Calculated properties

orthorhombic Tl₂Ga₂SeS₃ in Pma2, #28 by r²SCAN (remark: doubtful: it includes the strain energy of another functional's geometry) → energy of formation -0.71 eV/atom
NiCu5 in Cmmm by MACE-MPA-0 (machine-learned potential) → energy of formation 0.01 eV/atom
orthorhombic Li₉Bi₂Sb in Immm, #71 by r2SCAN+SOC → energy of formation -0.64 eV/atom
Si4Ge3C in P-43m by optB88-vdW → energy of formation 0.22 eV/atom
B27 iron monoboride by LDA (remark: doubtful: it includes the strain energy of another functional's geometry) → energy of formation -0.41 eV/atom; vs expt.: formation enthalpy -71.2 kJ/mol (powder, 298 K)
alpha-cristobalite SiO2 in P41212 by r²SCAN (remark: doubtful: it includes the strain energy of another functional's geometry) → energy of formation -3.04 eV/atom; vs expt.: formation enthalpy -215.95 kcal/mol (β-cristobalite, 298 K, low-temperature form, below 523 K)
MgSnGeO5 in Amm2 by r²SCAN → energy of formation -2.04 eV/atom
spinel CdGa2O4 in Fd-3m by LDA → energy of formation -2.01 eV/atom; vs expt.: formation enthalpy -1356 kJ/mol (298 K, Kubaschewski's thermochemical tables)
monoclinic SnSi₂ in Cm, #8 by PBE+D3(BJ) → energy of formation 0.15 eV/atom
tetragonal SnSiO₄ in I4₁md, #109 by MS2 (remark: doubtful: it includes the strain energy of another functional's geometry) → energy of formation -2.08 eV/atom
orthorhombic RuNiSi₂ in Pmn2₁, #31 by PW91 (remark: doubtful: it includes the strain energy of another functional's geometry) → energy of formation -0.56 eV/atom
GaInAsSb in P3m1 by PET-OMat-S (machine-learned potential) → energy of formation -0.19 eV/atom
TaMo3 in Fm-3m by PET-MAD-S 1.6 (machine-learned potential) → energy of formation -0.11 eV/atom
monoclinic Nb₂Se₃ in P2₁/m, #11 by PET-OMat-S (machine-learned potential) → energy of formation -0.84 eV/atom
zinc-blende GaSb in F-43m by PBE+D3(BJ) → energy of formation -0.12 eV/atom; vs expt.: formation enthalpy -41.9 kJ/mol
trigonal TiNb₂Mo₂N₅ in P3m1, #156 by PBE → energy of formation -0.91 eV/atom
Fe2CoNiB2 in Fmm2 by PBEsol → energy of formation -0.32 eV/atom
SnGe2Si5 in Amm2 by PBEsol → energy of formation 0.07 eV/atom
rhombohedral Y₃AlO₆ in R3, #146 by PBEsol → energy of formation -3.45 eV/atom
tetragonal NbS₂ (niobium disulphide) in P4₂/mnm, #136 by PBEsol → energy of formation -0.95 eV/atom; vs expt.: NbS2 (phase not stated): formation enthalpy -356 kJ/mol (298.15 K)
cubic La₃YSe₄ in Pm3̄m, #221 by LDA → energy of formation -1.99 eV/atom
orthorhombic CsRbSe₃ in Cmc2₁, #36 by PBE → energy of formation -0.82 eV/atom
monoclinic Mg₂ZnCd₅O₈ in Pm, #6 by MACE-MPA-0+D3(BJ) (machine-learned potential) → energy of formation -1.60 eV/atom
γ-gallium(II) selenide by LDA (remark: doubtful: it includes the strain energy of another functional's geometry) → energy of formation -0.57 eV/atom; vs expt.: GaSe (phase not stated): formation enthalpy -158.99 kJ/mol (298 K)
monoclinic HfSnSe₂Te₂ in Pm, #6, 2D sheet, 1-layer slab by LDA (remark: doubtful: it includes the strain energy of another functional's geometry) → energy of formation -0.54 eV/atom
tetragonal BaSrCa₈ in P4/m, #83 by PET-OMat-S (machine-learned potential) → energy of formation 0.02 eV/atom
monoclinic Ga₂Al₂Sb₃As in Cm, #8 by LDA (remark: doubtful: it includes the strain energy of another functional's geometry) → energy of formation -0.18 eV/atom
MoGaAs in I4mm by r²SCAN (remark: doubtful: it includes the strain energy of another functional's geometry) → energy of formation -0.19 eV/atom
rhombohedral TiMoNH in R3m, #160 by LDA (remark: doubtful: it includes the strain energy of another functional's geometry) → energy of formation -1.02 eV/atom
monoclinic Ti₅Ni₂PdSi₈ in Pm, #6 by PBE → energy of formation -0.53 eV/atom
triclinic Mg₂Zn₅CdO₈ in P1, #1 by r²SCAN → energy of formation -1.91 eV/atom
Na3AgGe2S6 in P1 by MACE-MPA-0 (machine-learned potential) → energy of formation -0.68 eV/atom